C6H4BrNO (P21/c): calculated and measured properties

### Volume
| source | value | notes |
|---|---|---|
| lab | 12.52 Å³/atom | 290 K, diffraction |
| r2SCAN+rVV10 | 11.3 Å³/atom | calculated |
| HSE06+D3 | 12.44 Å³/atom | calculated |
| rVV10 | 11.71 Å³/atom | calculated |
| MACE-MPA-0+D3(BJ) (machine-learned potential) | 12.5 Å³/atom | calculated |
| r2SCAN+D3(BJ)-ATM | 11.92 Å³/atom | calculated |
| r2SCAN+D3(BJ) | 11.79 Å³/atom | calculated |